First-principles data

* SrPd3B (space group Imma): GGA-PBEsol elastic Debye temperature 280.6 K
* tetragonal Zn5NiTi2 (space group No. 139): r²SCAN+rVV10 density of states within about 0.2 eV of the Fermi level 0.653 states/eV per atom
* hexagonal AsSeBr (space group No. 186): DD-r²SCANH calculated band gap 1.71 eV
* trigonal PtMo2S6 (space group No. 164): HSE06 calculated band gap 0.00 eV
* ilmenite-type zinc metasilicate (space group No. 148), +1% biaxial strain in the (10-10) plane: r²SCAN energy relative to the unstrained cell 1.919 meV/atom, mean in-plane stress, positive in tension 3.668 GPa
* InGaAlTe3 (space group Cm), +2.4% biaxial strain in the (001) plane, other dimensions held: PET-MAD-S 1.6+D3(BJ) (machine-learned potential) energy relative to the unstrained cell 6.763 meV/atom, mean in-plane stress, positive in tension 1.299 GPa
* tetragonal Ni6CoW (space group No. 123): AM05 net magnetic moment 0.34 μB per atom
* ferroelectric lithium tantalate, +2% uniaxial strain along [1-100]: TASK (remark: doubtful) hole mass (harmonic mean over directions) 2.309 m_e
* orthorhombic Ni5CoFe4Mn2 (space group No. 25), -0.5% uniaxial strain along [010]: GGA-PBEsol density of states within about 0.4 eV of the Fermi level 1.147 states/eV per atom, spin polarisation near the Fermi level 10.73 %, largest spin moment on one atom 2.533 μB, energy relative to the unstrained cell 0.178 meV/atom, uniaxial stress, positive in tension -1.214 GPa
* rhombohedral ordered CdAl0.5In1.5O4 (space group No. 166): HSE06 lattice constant a 6.414 Å, lattice constant c 15.27 Å, density 6.632 g/cm³, mean distance to the nearest neighbour 2.059 Å
* Ag2Rh5 (space group I4/mmm): r²SCAN+rVV10 density of states within about 0.2 eV of the Fermi level 1.098 states/eV per atom
* WMo2S2Se4 (space group Cm): GFN1-xTB (tight binding) (remark: doubtful: it relaxed to a cell whose proportions differ from the given one's by over 8%) hole mass (harmonic mean over directions) 1.035 m_e, shear modulus (Hill average) 31.58 GPa, Young's modulus (Hill average) 78.82 GPa, Poisson's ratio (Hill average) 0.248
* tetragonal CdRhSr2N (space group No. 123), on the lattice of Sr2RhZnN: r²SCAN elastic constant C33 284.7 GPa, elastic constant C44 34.70 GPa, Poisson's ratio (Hill average) 0.288, longitudinal speed of sound in a polycrystal 4.568 km/s, transverse speed of sound in a polycrystal 2.492 km/s, elastic Debye temperature 295.0 K
* V2P (space group I4/mcm): LDA (remark: doubtful: it includes the strain energy of another functional's geometry) formation energy -0.75 eV per atom
* MgAg2HfSe4 (space group I-4): r²SCAN+D3(BJ) formation energy -0.87 eV per atom
* cubic SiC2N4 (space group No. 224): DD-PBE0 (remark: doubtful: the step to a band edge, which was taken from another method's bands, may not hold here) calculated band gap 7.20 eV
* cubic SnIrMnHf (space group No. 216): GGA-PBEsol shear modulus (Hill average) 103.6 GPa, Young's modulus (Hill average) 267.5 GPa, elastic constant C11 342.2 GPa, elastic constant C12 148.8 GPa, elastic constant C44 108.5 GPa
* tetragonal WNa4O5 (space group No. 79): TASK calculated smallest direct gap 4.741 eV
* cubic AuNi (space group No. 221): WC+SOC density of states within about 0.2 eV of the Fermi level 1.310 states/eV per atom, mean Fermi velocity 2.362 10⁵ m/s
* tetragonal NiRu4Nb3 (space group No. 139): HSE06 calculated band gap 0.00 eV
* tetragonal Mn3Co (space group No. 129): PBEsol+DMFT largest lasting moment of a d shell in the paramagnet 0.649 μB, largest instantaneous moment of a d shell 2.146 μB, mass enhancement of the quasiparticles 1.733
* rhombohedral NiFeLa2O6 (space group No. 148): r²SCAN (remark: doubtful: the run may have ended in a false, metastable or unconverged electronic or spin state) formation energy -2.65 eV per atom
* orthorhombic BiN2F5 (space group No. 71), +3% biaxial strain in the (100) plane: HSE06+D3 lattice constant a 4.266 Å, lattice constant b 7.861 Å, lattice constant c 9.295 Å, density 3.537 g/cm³, mean distance to the nearest neighbour 1.766 Å, shortest distance from Bi to its first shell of neighbours 1.958 Å
* NbFe2Co8 (space group C2/m), +1.8% shear strain between [010] and [100]: HSE06 density of states within about 0.4 eV of the Fermi level 0.380 states/eV per atom, spin polarisation near the Fermi level -35.42 %, largest spin moment on one atom 3.200 μB
* CsCl-type CoSi (space group Pm-3m), no spin: GGA-PBEsol lattice constant a 2.758 Å, density 6.890 g/cm³, mean distance to the nearest neighbour 2.388 Å [experimental value: CoSi (P213): density = 6.56 g/cm³ (300 K)]
* HfAuCu4 (space group F-43m): SG4 formation energy -0.29 eV per atom
* rhombohedral Sc2SiSe (space group No. 166): HSE06 (remark: doubtful: it includes the strain energy of another functional's geometry) formation energy -1.32 eV per atom
* hexagonal Zn3Li2Ce (space group No. 191): GGA-PBEsol formation energy -0.10 eV per atom
* tetragonal CdRuBa2N (space group No. 123): GGA-PBEsol density of states within about 0.2 eV of the Fermi level 0.518 states/eV per atom, shear modulus (Hill average) 28.75 GPa, Young's modulus (Hill average) 74.61 GPa, elastic constant C11 100.9 GPa, elastic constant C12 11.50 GPa, elastic constant C13 31.01 GPa
* triclinic C10H11NTe (space group No. 2): r²SCAN+D4+SOC volume 10.5 Å³ per atom [experimental value: volume = 11.24 Å³/atom (294 K, diffraction)]
* trigonal GaAlCu3NiHf2 (space group No. 156), +2.25% biaxial strain in the (0001) plane: r²SCAN (remark: doubtful) energy relative to the unstrained cell 13.66 meV/atom
* trigonal In2PdAu2Ag (space group No. 156): LAK density of states within about 0.2 eV of the Fermi level 0.245 states/eV per atom